Volume: calculated and measured

### Ca3PbH2 (Cmcm)
| source | value | notes |
|---|---|---|
| PBEsol | 21.51 Å³/atom | calculated |
| HSE06 | 22.45 Å³/atom | calculated |
| SevenNet-l3i5 (machine-learned potential) | 22.83 Å³/atom | calculated |
| WC | 21.65 Å³/atom | calculated |
| PBE | 22.61 Å³/atom | calculated |
| PET-MAD-S 1.6 (machine-learned potential) | 22.3 Å³/atom | calculated |
| r2SCAN | 22.26 Å³/atom | calculated |
| HISS | 22.43 Å³/atom | calculated |
| lab | 22.45 Å³/atom | 296 K, diffraction |

### Cu2(AsO4)Cl (P21/m)
| source | value | notes |
|---|---|---|
| r2SCAN | 14.04 Å³/atom | calculated |
| r²SCAN+U | 14 Å³/atom | calculated |
| lab | 13.96 Å³/atom | diffraction |

### C20H16N4O4 (P-1)
| source | value | notes |
|---|---|---|
| r²SCAN+rVV10 | 8.88 Å³/atom | calculated |
| lab | 9.26 Å³/atom | 100 K, diffraction |

### K5Eu2Si4O13F (P21/m)
| source | value | notes |
|---|---|---|
| r2SCAN | 15.25 Å³/atom | calculated |
| lab | 15.13 Å³/atom | 293 K, diffraction |

### SnH5C2PO3 (Cc)
| source | value | notes |
|---|---|---|
| r²SCAN+rVV10 | 11.06 Å³/atom | calculated |
| lab | 11.57 Å³/atom | 293 K, diffraction |

### U4Ru7As6 (Im-3m)
| source | value | notes |
|---|---|---|
| PBE | 17.06 Å³/atom | calculated |
| r2SCAN | 17.11 Å³/atom | calculated |
| lab | 16.85 Å³/atom | diffraction |

### hohmannite (Fe2O(SO4)2·8H2O) (P-1)
| source | value | notes |
|---|---|---|
| r²SCAN+U+rVV10 | 8.87 Å³/atom | calculated |
| lab | 9.30 Å³/atom | diffraction |

### CsCuO2 (Cmcm)
| source | value | notes |
|---|---|---|
| r2SCAN | 21.92 Å³/atom | calculated |
| LDA | 20.09 Å³/atom | calculated |
| TM | 21.59 Å³/atom | calculated |
| PET-OMAD-S (machine-learned potential) | 21.33 Å³/atom | calculated |
| r²SCAN+U | 21.91 Å³/atom | calculated |
| HSE06 | 22.13 Å³/atom | calculated |
| PBE | 22.92 Å³/atom | calculated |
| PBEsol | 21.48 Å³/atom | calculated |
| lab | 21.59 Å³/atom | diffraction |